Crystal & Symmetry & expt. & Functional & Average volume per atom [Å3/atom] \\
\hline
LaYO₂(O₂) & Cm & - & HSE06 & 14.1 \\
Ca₃InSn₃ & C2/m & - & r²SCAN+rVV10 & 28.9 \\
Pr₂Au₅Zn₅ & Cmmm & - & r²SCAN+rVV10 & 18.8 \\
Cu2GeTe2Se & Imm2 & - & r²SCAN+rVV10 & 24.6 \\
LaCuAl₃ & I4mm & - & r2SCAN & 19.6 \\
Cu₂ZnSiTeS₃ & Cm & - & r2SCAN & 19.8 \\
ZrCuSiAs-type LaZnAsO & - & - & r²SCAN+rVV10 & 18.8 \\
PbLa₂Te₄ & I4̄2d & - & r²SCAN+rVV10 & 32.9 \\
NiAs₂O₆ & P3̄1m & - & r2SCAN & 9.7 \\
Sc₂ZrN₂ & Immm & - & r²SCAN+rVV10 & 14.1 \\
CuCSO₃F₃ & R3̄ & - & r²SCAN+rVV10 & 12.1 \\
Ca₂Hf₇O₁₆ & R3̄ & volume = 12.21 Å³/atom (diffraction) & r2SCAN & 12.2 \\
ringwoodite (dimagnesium silicate) & - & volume = 9.36 Å³/atom (diffraction) & r²SCAN0 & 9.2 \\
Hf3Nb2B6 & Cmmm & - & r2SCAN & 11.5 \\
NdThCo₄ & Pmmm & - & r2SCAN & 18.8 \\
Cd2AsCl2 & P21/c & volume = 25.63 Å³/atom (diffraction) & r²SCAN+rVV10 & 25.5 \\